First-principles data

[PBEsol+SOC] nickel cyanamide (NiCN2) (P63/mmc, no. 194) (remark: not the ground state; doubtful): density of states within about 0.2 eV of the Fermi level = 0.357 states/eV per atom
[PET-MAD-S 1.6 (machine-learned potential)] Y2SSe2 (C2/m): lowest optical phonon at the zone centre (negative if imaginary) = 76.51 cm⁻¹
[MS-PBEl] Ga6Au3Pd (P3m1, no. 156): density of states within about 0.2 eV of the Fermi level = 0.307 states/eV per atom
[r2SCAN] MgPb4S3Se2 (I4mm, no. 107), +1.5% shear strain between [100] and [001] (remark: doubtful: the cells may differ in a second way, such as a distortion that only some of them made, so their differences needn't come from the stated change): mean electron mass = 0.36 m_e
[r2SCAN] Ba2LaRuO6 (R-3): volume = 15.7 Å³/atom; vs experiment: Ba2LaRuO6 (P-1): volume = 15.59 Å³/atom (diffraction)
[HSE06] AuNb3 (Pm-3n, no. 223): computed band gap = 0.00 eV; vs experiment: band gap = 0 eV (a metal, no gap)
[HSE06] AlCu3Ag4 (I4/mmm, no. 139): density of states within about 0.2 eV of the Fermi level = 0.201 states/eV per atom
[PET-OMAD-S (machine-learned potential)] Mg4SiGeO8 (F-43m, no. 216), -0.75% biaxial strain in the (001) plane: energy relative to the unstrained cell = 1.112 meV/atom, mean in-plane stress, positive in tension = -2.451 GPa
[SCAN] ordered GeS0.75Te0.25 (Amm2, no. 38) (remark: doubtful: it includes the strain energy of another functional's geometry): energy of formation = -0.13 eV/atom
[r2SCAN] γ-lead tetragermanate, +2.4% uniaxial strain along [100]: volume = 12.9 Å³/atom; vs experiment: unstrained PbGe4O9 (C2): volume = 12.59 Å³/atom (diffraction)
[PBEsol+DMFT] Fe3Al (Fm-3m), -2.4% uniaxial strain along [111]: largest lasting moment of a d shell in the paramagnet = 2.183 μB, largest instantaneous moment of a d shell = 2.519 μB
[r2SCAN] SnCu2Te3 (Cc, no. 9): density of states within about 0.4 eV of the Fermi level = 0.183 states/eV per atom
[r2SCAN] Al4CuCo2 (C2/m, no. 12): lattice constant a = 10.31 Å, lattice constant b = 2.752 Å, lattice constant c = 6.655 Å, density = 5.089 g/cm³, mean distance to the nearest neighbour = 2.436 Å, β of the conventional cell = 91.91 °
[LDA] AuAsSe4 (C2/c, no. 15) (remark: doubtful): hole mass (harmonic mean over directions) = 0.905 m_e
[PET-MAD-S 1.6 (machine-learned potential)] Si4CSn3 (Pmm2, no. 25): shear modulus (Hill average) = 34.48 GPa, Young's modulus (Hill average) = 88.94 GPa, Poisson's ratio (Hill average) = 0.290, longitudinal speed of sound in a polycrystal = 5.069 km/s, transverse speed of sound in a polycrystal = 2.757 km/s, elastic Debye temperature = 326.9 K
[optPBE-vdW] GaCoRuZr (F-43m, no. 216) (remark: without LO-TO splitting): top optical phonon = 217 cm-1
[HSE12] AlW4Ti5 (P4/mmm, no. 123): density of states within about 0.2 eV of the Fermi level = 0.818 states/eV per atom
[PBEsol] Zn4Ir4MgLi3 (Cm, no. 8): density of states within about 0.4 eV of the Fermi level = 0.628 states/eV per atom
[PET-OMat-S (machine-learned potential)] TiAl3-type Pd3In (I4/mmm, no. 139): volume = 16.4 Å³/atom
[r2SCAN] alpha-trisilicon tetranitride, +3.6% shear strain between [0001] and [11-20]: energy relative to the unstrained cell = 5.837 meV/atom, shear stress = 4.979 GPa
[HSE06] GaAgGeSe4 (I-4, no. 82): mean electron mass = 0.19 m_e
[HSEsol] RuSr2Se4 (I4/mmm, no. 139): density of states within about 0.2 eV of the Fermi level = 0.344 states/eV per atom
[r2SCAN] GaZr3C (Pm-3m, no. 221): computed band gap = 0.00 eV
[r2SCAN] Ga2BAs3 (Cmc21): hole mass (harmonic mean over directions) = 0.180 m_e
[PET-OMat-S (machine-learned potential)] ZrMn2Pd9 (P4/mmm), -1.2% uniaxial strain along [100]: energy relative to the unstrained cell = 0.645 meV/atom, uniaxial stress, positive in tension = -1.103 GPa
[rSCAN] Rb2SBr4 (I4/mmm, no. 139), +3% shear strain between [100] and [001]: computed smallest direct gap = 2.246 eV
[PBEsol] UHg2 (P6/mmm): net moment = 1.06 μB/atom
[r2SCAN] Hf2WS5Te (P3m1): computed band gap = 0.00 eV
[HISS] Al6Zn6Y2Gd (Fmmm, no. 69): density of states within about 0.4 eV of the Fermi level = 0.214 states/eV per atom, spin polarisation near the Fermi level = -2.94 %, largest spin moment on one atom = 7.122 μB
[MS0] HfNi2Zn (P4/mmm): energy of formation = -0.33 eV/atom
[SevenNet-0 (machine-learned potential)] Ag8Hf (I4/mmm, no. 139): lowest optical phonon at the zone centre (negative if imaginary) = 68.63 cm⁻¹
[PBEsol] AgCo (R-3m, no. 166), spins alternating (0001) planes: volume = 13.7 Å³/atom